Computed values

[HSE06] CuPt-ordered In2SbAs, (11-20) facet, 8.9 Å thick film: calculated smallest direct gap = 1.345 eV; vs observed: InAs0.50Sb0.50 (alloy, zinc blende, F-43m): band gap = 0.11 eV (film, 5 K, magneto-infrared transmission)